DFT results

| Formula | Space group | Case | lab value | Theory | Remark | Result |
|---|---|---|---|---|---|---|
| CrTiN2 | R-3m | - | - | DFT-r2SCAN | - | volume per atom 9.2 Å^3/atom |
| CuAlS2 | P-4m2 | - | CuAlS2 (I-42d): volume 18.38 Å³/atom (diffraction) | the RPA on the volume (on PBEsol's orbitals) | - | equilibrium volume V0 within the random phase approximation (RPA) 18.49 Å^3/atom |
| KNbO3 | Pm-3m | - | - | a Pourbaix diagram (r²SCAN, with tabulated energies of ions and oxides) | - | peak proportion of atoms other than oxygen and hydrogen passing into solution or the gas phase in the −0.7 to 0.7 V window at pH 1 50 %; V(O-containing solid products)/V(parent) at maximum ΔG_pbx over −0.7 to 0.7 V, pH 1 0.0; maximum Pourbaix decomposition energy at pH 1 from −0.7 to 0.7 V 0.43 eV/atom |
| AgPbF6 | P-1 | - | - | DFT-PBE | - | ΔEf -1.59 eV/atom |
| K2MgNbF6 | Fm-3m | - | - | DFT-HSE06 | - | computed minimum direct energy gap 2.47 eV |
| EuNi2Ru2B4 | P-4 | - | - | DFT-PBE | - | G 93 GPa; Young's modulus of elasticity 242 GPa |
| CH3PCl3 | P1 | - | - | r²SCAN+D4 | - | ρ 1.67 g cm⁻³ |
| Zr4Al2C5 | P-3m1 | - | - | DFT-r2SCAN | - | ΔEf -0.75 eV/atom |
| TiNbAl6 | P4/mmm | - | - | DFT-r2SCAN | - | B0 126 GPa; G 108 GPa; Young's modulus of elasticity 251 GPa |
| CsCr2F6 | Imma | - | - | PBE+U | - | ρ 3.82 g cm⁻³ |
| Lu3Co9In2 | Cmmm | - | - | DFT-r2SCAN | - | volume per atom 15.7 Å^3/atom |
| Ca2CoFeO6 | I4/m | - | - | r²SCAN+U | - | maximum local magnetic moment 3.23 μB; magnetization 0.76 T; absolute DOS spin polarization at EF 100 %; magnetic energy difference ΔE = E_other − EFM (lowest-energy other order) 19 meV per magnetic atom |
| Ca2Pt2Ge | Immm | - | - | DFT-PBE | - | magnetic moment per atom 0.00 μ_B/atom |
| PbCdF6 | R-3 | - | - | r²SCAN+rVV10 | - | volume per atom 11.8 Å^3/atom |
| FePtSn2 | P-3m1 | - | - | DFT-PBE | - | computed band gap Eg 0.00 eV |
| Ni5In2Si6O20 | P-1 | - | - | r²SCAN+U | the magnetic order is undecided | magnetic moment per atom 0.06 μ_B/atom |
| rubidium germanium chloride | R3c | - | - | rev-vdW-DF2 | - | magnetic moment per atom 0.00 μ_B/atom |
| ScPtZn2 | Fm-3m | - | - | DFT-r2SCAN | - | G 44 GPa; Young's modulus of elasticity 120 GPa |
| Li2BeO2 | Iba2 | compare: structure | - | PBEsol against the same structure | - | PBEsol total energy minus that of the lower structure in the attempt's report 34 meV per atom |
| Li3Co2Fe2O8 | C2/m | - | - | r²SCAN+U | - | volume per atom 9.1 Å^3/atom |
| calcium thioaluminate | Pc | - | - | r²SCAN+rVV10 | - | ΔEf -1.57 eV/atom |
| NaInS2 | R-3m | - | - | r²SCAN+rVV10 | - | ρ 4.06 g cm⁻³; formation energy with respect to competing phases -81 meV per atom; cohesive energy (E_coh) 3.60 eV/atom |
| BaScO2F | P4/mmm | - | - | DFT-r2SCAN | - | ΔEf -3.71 eV/atom |
| PaRu2Tl | Fm-3m | - | - | DFT-r2SCAN | - | ΔEf -0.20 eV/atom |
| RbAuTe | P63/mmc | - | - | r²SCAN+rVV10 | - | bulk modulus 34 GPa |
| Pt3Au2Ga6Al4 | R-3m | - | - | DFT-r2SCAN | - | formation energy with respect to competing phases 12 meV per atom; cohesive energy (E_coh) 4.29 eV/atom; N(EF) 0.33 per eV per atom |
| orthorhombic red lead | Pbam | - | - | r²SCAN+rVV10 | - | bulk modulus 38 GPa |
| SrCrTeO6 | Cc | - | - | r²SCAN+U | - | ρ 4.93 g cm⁻³; formation energy with respect to competing phases 14 meV per atom |
| Hf2SbS5I | C2/m | - | - | r²SCAN+rVV10 | - | ρ 5.52 g cm⁻³; formation energy with respect to competing phases 37 meV per atom; cohesive energy (E_coh) 4.96 eV/atom |
| Hf2GeO6 | P21/c | - | - | DFT-PBE | - | volume per atom 11.3 Å^3/atom |
| Fe2Co2Si | R-3m | - | - | DFT-r2SCAN | - | ρ 7.75 g cm⁻³; formation energy with respect to competing phases 62 meV per atom; cohesive energy (E_coh) 4.98 eV/atom; N(EF) 0.45 per eV per atom |
| Sr2SeS | R-3m | - | - | r²SCAN+rVV10 | - | computed band gap Eg 2.64 eV |